Calculated properties

| compound | symmetry | system | method | remark | result | expt. |
|---|---|---|---|---|---|---|
| Mg$_{3}$Sc | I$\bar{4}$3m | - | r2SCAN | - | mass density 2.11 g/cc; decomposition energy ΔE$_{d}$ (compound minus competing phases) 47 meV per atom; cohesive energy of the solid 2.28 eV/atom; DOS at the Fermi level 0.64 per eV per atom | - |
| CHA zeolite SiO$_{2}$ containing 6 –CF$_{2}$– linkages | - | - | r2SCAN-D4 | - | E$_{bind}$(H$_{2}$O) 44.0 kJ mol⁻¹; mass density 1.87 g/cc | - |
| AuOF | C2/c | - | r2SCAN+D4 | - | calculated electronic band gap 1.30 eV | - |
| Cu2B3N3I2 | P321 | - | r2SCAN+rVV10 | - | total magnetic moment per atom 0.00 Bohr magnetons per atom | - |
| Sr-åkermanite (Sr2MgSi2O7) | P-421m | - | an estimate of Ce³⁺'s light (PBEsol ΔSCF and a learned potential's force constants, scaled to measurement) | - | estimated Ce³⁺ 5d–4f photoluminescence (PL) energy 3.46 eV | - |
| CsCl-type cesium fluoride | - | - | r2SCAN | - | E$_{form}$ -2.78 eV/atom | CsF (B1, Fm-3m): formation enthalpy = -554.7 kJ/mol (298.15 K) |
| Al$_{4}$PtCaSi$_{2}$ | P$\bar{3}$m1 | (0001) surface plane, terminated at a different atomic plane | r2SCAN | - | surface energy σ 1.24 J/m² | - |
| AcNiGe2 | Pmmn | (102) surface, no spin | r2SCAN | - | work function 3.30 eV | - |
| DyCaSi | Pnma | - | r2SCAN | 4f moments left out; the magnetic order is undecided | site magnetic moment (max.) 0.25 μ_B; J$_{s}$ 0.14 T; magnitude of the spin polarisation P at the Fermi energy 95 % | - |
| Sc$_{3}$Si$_{5}$/Si interface with 1/3 ML In in plane 1 and a doping concentration of 3 × 10²⁰ cm⁻³ | - | - | LDA | - | interfacial work of separation 2.91 J/m²; energy depth of E$_{F}$ within the slab's own electronic bands 0.00 eV; log10 of the n-type contact resistance-area product -9.23 Ω cm²; decimal logarithm of the specific contact resistivity ρ$_{c}$ on the p-doped semiconductor -8.88 Ω cm² | - |
| ZnTe, doped with 10^19.23 cm⁻³ P, grown at 1000 °C with anion share 0.23 | - | - | HSE (33% exact exchange) defect energies in mass action | - | log10 of the hole concentration in cm⁻³ 19.22; chemical-potential supersaturation -0.216 eV | - |
| InLaS$_{3}$ | Pnma | - | r2SCAN | - | E$_{form}$ -1.63 eV/atom | - |
| orthorhombic palladium monogermanide | - | (111) surface plane | r2SCAN+rVV10 | - | surface energy σ 1.37 J/m² | - |
| Ag2PtF6 | P-3 | - | a learned potential, on slabs that it relaxed and DFT didn't | - | area-weighted surface energy of the Wulff shape (MLIP-relaxed slabs, no DFT relaxation) 0.29 J/m²; surface area share of the dominant form in the equilibrium morphology (slabs relaxed by ML potential, not DFT) 36 %; Wulff shape flatness (MLIP-relaxed slabs, no DFT relaxation) 1.59; elongation of the Wulff polyhedron based on surface slabs relaxed by a machine-learned force field instead of DFT 1; sphericity Ψ of the Wulff construction from slabs optimized with a machine-learned interatomic potential and not with DFT 0.90 | - |
| Ru$_{2}$YSi$_{2}$ | I4/mmm | (001) surface plane, terminated at a different atomic plane | PBE | - | surface energy σ 1.58 J/m² | - |
| IrTeSe | Pnma | (100) surface plane | RPBE | - | RPBE ΔE$_{ads}$(*O) 1.81 eV; adsorption energy of OH calculated with the RPBE functional 0.52 eV; RPBE-calculated ΔE$_{ads}$(O) − ΔE$_{ads}$(OH) 1.29 eV | - |
| GaAu$_{5}$ | P6$_{3}$/mcm | - | r2SCAN | - | atomic volume 17.3 A^3/atom | - |
| Pt$_{3}$CaS$_{4}$ | Pm$\bar{3}$n | - | r2SCAN+rVV10 | - | E$_{form}$ -0.95 eV/atom | - |
| ScHfCo2 | Fm-3m | - | r2SCAN | - | total magnetic moment per atom 0.28 Bohr magnetons per atom | - |
| ThRh2Ge2 | I4/mmm | (114) surface | r2SCAN+rVV10 | - | surface energy σ 1.66 J/m² | - |
| GaAs:Zn ([Zn] = 10^17.65 cm⁻³, growth temperature 800 °C, anion share 0.7) | - | - | r2SCAN | - | log10 of the hole concentration in cm⁻³ 17.59; log₁₀ solid solubility (cm⁻³) 20.67; chemical-potential supersaturation -1.32 eV | - |
| singly negative NV centre with back-site tin in zinc-blende SiC subjected to a lattice strain of (+2, +0.6, 0) percent | - | - | PBE spin-spin tensor | - | D value 1372 MHz; ZFS parameter E 79.2 MHz | - |
| La2TbAl6 | P6/mmm | - | BEEF-vdW | - | E$_{form}$ -0.48 eV/atom | - |
| LiMo2Ni7 | C2/m | - | r2SCAN | - | total magnetic moment per atom 0.00 Bohr magnetons per atom | - |